DFT results

formula  symmetry  theory  atomic volume [Å³ per atom]  experiment
AuTiZr2  #40  r2SCAN  19.5  -
C3H5N4NaO6  P21/c  r2SCAN+rVV10  9.7  volume 10.30 Å³/atom (150 K, diffraction)
WRu2Zn  P4/mmm  r2SCAN  14.1  -
IrNi3Ca2  #166  r2SCAN  15.7  -